DFT results

Pb₃(B₃O₇)(NO₃) (#62)
functional: rVV10
volume per atom: 13.8 Å³/atom
observed: volume 13.46 Å³/atom (293 K, diffraction)